Experiment gives PrO2 (Fm-3m) at ambient pressure a volume of 13.08 Å³/atom (diffraction). PBEsol+U gives fluorite PrO$_{2}$ (Fm$\bar{3}$m) (under 4 GPa pressure) a volume of 13.1 Å³ per atom. PBE+D3(BJ) predicts that TaNbS$_{2}$Te$_{2}$ (P$\bar{6}$m2) (biaxial ε$_{∥}$ = -1.5%, (0001) plane) has a theoretical band gap of 0.00 eV. r2SCAN meta-GGA predicts that orthorhombic zinc silicon nitride (Pna2$_{1}$) has a longest distance from Si to its first shell of neighbours of 1.751 Å. RPBE predicts that InGa$_{2}$As$_{3}$ (I$\bar{4}$m2) (ε$_{biax}$ = +1.6% in the (001) plane, all other strains zero) has an energy relative to the unstrained cell of 4.723 meV/atom and a mean in-plane stress, positive in tension of 1.692 GPa.